Computed values

SrMgH4 (Cmc2_1) was studied in HSE06 hybrid DFT, where its computed direct gap Eg^dir equals 4.26 eV. Zn4B6O13 (I-43m) was studied in HSE06 hybrid DFT, where its computed direct gap Eg^dir equals 5.66 eV. Measurements on it find a band gap of 5.82 eV (powder, absorption spectroscopy). NaCd4P3 (R-3m) was studied in HSE06 hybrid DFT, where its computed direct gap Eg^dir equals 0.65 eV. HfSe3 (P2_1/m) was studied in r2SCAN meta-GGA, where its computed direct gap Eg^dir equals 1.01 eV. Na3Sr2TaO6 (C2/m) was studied in PBE0, where its computed direct gap Eg^dir equals 5.99 eV, its density equals 5.03 g/cm3 and its energy relative to competing phases equals 14 meV per atom. Within HSE06 hybrid DFT, La3BiO6 (Ibca) is found to have a computed direct gap Eg^dir of 4.04 eV, a computed electronic band gap Eg with SOC included of 3.67 eV, a density of 6.68 g/cm3 and an energy relative to competing phases of 58 meV per atom. BaMn2O4 (Pbcn) was studied in HSE06 hybrid DFT, where its computed direct gap Eg^dir equals 4.09 eV and its computed electronic band gap Eg with SOC included equals 4.02 eV. Within HSE06 hybrid DFT, orthorhombic LaTaO4 is found to have a computed direct gap Eg^dir of 5.02 eV. Ba6ZrO8 (I4/mmm) was studied in HSE06 hybrid DFT, where its computed direct gap Eg^dir equals 3.49 eV. CaLaMnSbO6 (Pc) was studied in HSE06 hybrid DFT, where its computed direct gap Eg^dir equals 3.17 eV. Zn4BeS5 (I-4m2) was studied in HSE06 hybrid DFT, where its computed direct gap Eg^dir equals 3.80 eV. Ag2BeSiSe4 (I-4) was studied in HSE06 hybrid DFT, where its computed direct gap Eg^dir equals 2.44 eV. Within HSE06 hybrid DFT, SrSCl (Immm) is found to have a computed direct gap Eg^dir of 3.40 eV. Sr2SbBr (R-3m) was studied in HSE06 hybrid DFT, where its computed direct gap Eg^dir equals 1.61 eV. Within HSE06 hybrid DFT, Na2GeO3 (Cmc21) is found to have a computed direct gap Eg^dir of 5.16 eV. Ag2PbTeSe2 (Cmc2_1) was studied in HSE06+D3, where its computed direct gap Eg^dir equals 0.07 eV, its density equals 6.72 g/cm3 and its energy relative to competing phases equals 218 meV per atom. Within HSE06 hybrid DFT, HfGeO4 (I41/a) is found to have a computed direct gap Eg^dir of 6.31 eV. monazite-type BiPO4 (P2_1/c) was studied in HSE06 hybrid DFT, where its computed direct gap Eg^dir equals 5.42 eV. CdBe3S4 (R3m) was studied in HSE06 hybrid DFT, where its computed direct gap Eg^dir equals 3.05 eV. Within HSE06 hybrid DFT, M'-type DyTaO4 (remark: 4f levels left out) is found to have a computed direct gap Eg^dir of 6.15 eV. SrSnGeO5 (P-1) was studied in HSE06 hybrid DFT, where its computed direct gap Eg^dir equals 4.52 eV. Within r2SCAN meta-GGA, Ge2WO5 (P21/c) is found to have a computed direct gap Eg^dir of 2.64 eV. zinc-blende Ge0.5Si0.5 was studied in r2SCAN meta-GGA, where its computed direct gap Eg^dir equals 2.16 eV. Within HSE06 hybrid DFT, chalcopyrite MgSnP2 is found to have a computed direct gap Eg^dir of 2.13 eV, a density of 3.41 g/cm3 and an energy relative to competing phases of -3 meV per atom.